Calculated properties

Calculations on orthorhombic Sc₂Sb₂Se₃Te₃ in Imm2 with r²SCAN (remark: doubtful) yield a density of states within about 0.2 eV of the Fermi level of 0.463 states/eV per atom.
With OFR2, we obtain for hexagonal titanium monotelluride in P6̄m2 a density of states within about 0.2 eV of the Fermi level of 0.314 states/eV per atom and a mean Fermi velocity of 1.991 10⁵ m/s.
With GGA-PBEsol, we obtain for hexagonal barium ruthenate in P6₃mc (-1.5% isotropic strain within the (101̄0) plane) a density of states within about 0.2 eV of the Fermi level of 0.704 states/eV per atom, an energy relative to the unstrained cell of 4.379 meV/atom and a mean in-plane stress, positive in tension of -2.958 GPa.
With HSE06, we obtain for tetragonal SnAu₂GeP₄ in I4̄2m a density of states within about 0.2 eV of the Fermi level of 0.289 states/eV per atom.
Calculations on tetragonal La₃Au₂ in P4/mbm with LDA (VWN) yield a density of states within about 0.2 eV of the Fermi level of 1.202 states/eV per atom.
With HSE06, we obtain for Ag3Pd5 in C2/m (C2/m order with 46% unlike pairs) a density of states within about 0.2 eV of the Fermi level of 0.525 states/eV per atom.
Calculations on Cu2CrSnSe4 in I-42m with r²SCAN yield a density of states within about 0.2 eV of the Fermi level of 0.411 states/eV per atom, a spin polarisation near the Fermi level of 97.88 % and a largest spin moment on one atom of 3.823 μB.
Calculations on trigonal NbRe₂Se₂Te₄ in P3m1 with LDA yield a density of states within about 0.2 eV of the Fermi level of 0.977 states/eV per atom and a largest spin moment on one atom of 0.000 μB.
Calculations on hexagonal CsTiI₃ in P6₃/mmc (+2% isotropic strain within the (101̄0) plane) with GGA-PBEsol yield a density of states within about 0.2 eV of the Fermi level of 0.890 states/eV per atom, a spin polarisation near the Fermi level of 83.89 %, a largest spin moment on one atom of 1.069 μB, an energy relative to the unstrained cell of 3.028 meV/atom and a mean in-plane stress, positive in tension of 0.517 GPa.
With BLYP, we obtain for NaIn2LaP2 in P-3m1 (on the lattice of NaLi2LaP2) a density of states within about 0.2 eV of the Fermi level of 0.393 states/eV per atom.
With GGA-PBEsol, we obtain for cubic Ni₂CoSn in F4̄3m a density of states within about 0.2 eV of the Fermi level of 1.452 states/eV per atom, a mean Fermi velocity of 1.900 10⁵ m/s, a spin polarisation near the Fermi level of -52.16 % and a largest spin moment on one atom of 0.722 μB.
With TPSS, we obtain for monoclinic Ag₃Cl₅ in C2/m a density of states within about 0.2 eV of the Fermi level of 0.318 states/eV per atom.
Calculations on hexagonal iron disilicide in P6/mmm with PBEsol+SOC yield a density of states within about 0.2 eV of the Fermi level of 0.603 states/eV per atom, a largest spin moment on one atom of 2.341 μB and a largest orbital moment on one atom, in size of 0.070 μB.
Calculations on tetragonal PbHg₄S₅ in I4/mmm (under 2 GPa pressure) with LDA yield a density of states within about 0.2 eV of the Fermi level of 0.271 states/eV per atom.
Calculations on trigonal MoW₂Se₃Te₃ in P3m1 (under 3 GPa pressure) with rev-vdW-DF2 yield a density of states within about 0.2 eV of the Fermi level of 0.363 states/eV per atom.
With GGA-PBEsol, we obtain for monoclinic strontium copper tungstate in C2/m a density of states within about 0.2 eV of the Fermi level of 0.142 states/eV per atom, a spin polarisation near the Fermi level of -40.27 % and a largest spin moment on one atom of 0.597 μB. When Sr2CuWO6 (I4/m) is measured, the ordered moment is 0.57 μB (for Cu, at 3 K, by neutron diffraction, on a powder).
Calculations on W6SnPb in Pm-3 with r2SCAN+rVV10 yield a density of states within about 0.2 eV of the Fermi level of 0.513 states/eV per atom.
Calculations on ZrRhPdAg in Pmmm with HSE06 yield a density of states within about 0.2 eV of the Fermi level of 0.156 states/eV per atom and a mean Fermi velocity of 5.201 10⁵ m/s.
Calculations on full-Heusler TiRu₂Si (+1% uniaxial strain parallel to [110]) with GGA-PBEsol yield a density of states within about 0.2 eV of the Fermi level of 0.035 states/eV per atom, an energy relative to the unstrained cell of 1.312 meV/atom and a uniaxial stress, positive in tension of 3.427 GPa.
Calculations on rock-salt cadmium telluride (+1.5% isotropic strain within the (110) plane) with MS-B86bl yield a density of states within about 0.2 eV of the Fermi level of 0.462 states/eV per atom, a mean Fermi velocity of 5.465 10⁵ m/s, an energy relative to the unstrained cell of 2.353 meV/atom and a mean in-plane stress, positive in tension of 1.048 GPa.
With HSE06, we obtain for orthorhombic SnGa₂GeP₄ in Fmm2 (lattice fixed to that of SnIn₂GeP₄) a density of states within about 0.2 eV of the Fermi level of 0.216 states/eV per atom.
With GGA-PBEsol, we obtain for orthorhombic PbZn₂SnS₄ in Pmmm (lattice fixed to that of PbCd₂SnS₄) a density of states within about 0.2 eV of the Fermi level of 0.211 states/eV per atom.
With MS-PBEl, we obtain for Sn3Zn2Te5 in R-3m (at 4 GPa) a density of states within about 0.2 eV of the Fermi level of 0.207 states/eV per atom.
With r2SCAN+rVV10, we obtain for orthorhombic Au₄AgGa in Cmmm (lattice fixed to that of Au₄CuGa) a density of states within about 0.2 eV of the Fermi level of 0.296 states/eV per atom.